At the r2SCAN+rVV10 level, monoclinic Sr6Bi2SbP (space group P21/c, no. 14) shows a calculated bandgap of 0.95 eV. At the HSE06 level, monoclinic CsHg2Br (space group P21/m, no. 11) shows a calculated bandgap of 1.40 eV. According to HSE06, trigonal CsAgRhF6 (space group P312, no. 149) has a calculated bandgap of 1.61 eV. At the HSE06 level, Fr2BaAm2O7 (space group I4/mmm) shows a calculated bandgap of 2.76 eV. According to HSE06, rhombohedral CoGa(BO3)2 (space group R-3, no. 148) has a calculated bandgap of 4.25 eV. At the HSE06 level, triclinic BaZnSi3O8 (space group P-1, no. 2) shows a calculated bandgap of 6.03 eV. At the r2SCAN level, tetragonal Cr2Rh9Pd (space group P4/mmm, no. 123) shows a calculated bandgap of 0.00 eV. Experimentally, Ag3SbS3 (R3c) has a band gap of 1.84 eV (pyrargyrite, powder, diffuse reflectance spectroscopy). At the HSE06 level, pyrargyrite Ag3SbS3 shows a calculated bandgap of 1.46 eV.